Calculated properties

formula & space group & system & theory & volume [A^3/atom] & experiment \\
\hline
wurtzite BP & P63mc & -0.8% uniaxial strain along [11-20] & vdW-DF3-opt2 & 12 & unstrained BP (F-43m): volume = 11.77 Å³/atom (diffraction) \\
trigonal LaAg2InO4 & P-3m1 & - & HSE06 & 17 & - \\